Simulation summary

We ran DFT-r2SCAN on ZrRhSn (P-62c, #190) and found that its a is 7.353 Å and its c-axis lattice parameter is 7.296 Å. In the lab, it shows a = 7.342, c = 7.218 Å (X-ray diffraction).